compound; symmetry; case; measured; theory; result
rock-salt KCl; Fm-3m, cubic; -; melting point 770 °C (rock-salt); r²SCAN; "orientationally averaged effective hole mass (harmonic average) 1.741 m_e; melting temperature Tm 950.7 K"
nitratine (NaNO3); R-3c; -2% biaxial strain in the (0001) plane; "unstrained NaNO3 (nitratine, R-3c): refractive index 1.5 (at 589 nm, mean refractive index); unstrained NaNO3 (nitratite, R-3c): size of the birefringence 0.251 (at 589 nm, uniaxial negative)"; PBE; "lowest ω_opt(Γ) (< 0 if imaginary) 70.04 cm^-1; average electronic part of the relative permittivity 2.222; directionally averaged long-wavelength refractive index 1.491; birefringence (ne − no) -0.226"
alpha-quartz SiO2; P3221, trigonal; -; volume 12.55 Å³/atom (diffraction); PBE; cell volume per atom 13.4 A^3/atom
M'-type YTaO4; -; -1% [001] uniaxial strain; -; PBEsol; "longest Y bond length in the first coordination shell 2.505 Å; mean transverse strain ε_trans 0.323 %"